Computed values

| crystal | space group | theory | volume [Å3/atom] | experiment |
|---|---|---|---|---|
| barium azide | P2₁/m | DFT (r2SCAN) | 16.2 | - |
| hexagonal sodium antimonide | - | MS2 | 29.0 | volume 29.48 Å³/atom (diffraction) |
| YAB (YAl3(BO3)4) | R32 | BLYP | 9.4 | volume 9.03 Å³/atom (diffraction) |
| Rb2ZrF6 | P-3m1 | LAK | 16.8 | volume 17.60 Å³/atom (diffraction) |
| silver iodate | Pca2₁ | r²SCAN+rVV10 | 15.0 | volume 15.94 Å³/atom (diffraction) |
| BiCu₃O₂(SeO₃)₂Cl | Pmmn | DFT (r2SCAN) | 14.8 | volume 14.73 Å³/atom (diffraction) |
| beta-lead(IV) oxide | - | PET-MAD (a learned potential that was trained on r²SCAN), at its own relaxed structure and not DFT's | 14.2 | volume 13.88 Å³/atom (diffraction) |
| cadmium(II) chloride | R3̄m | SCAN | 25.8 | volume 24.94 Å³/atom (diffraction) |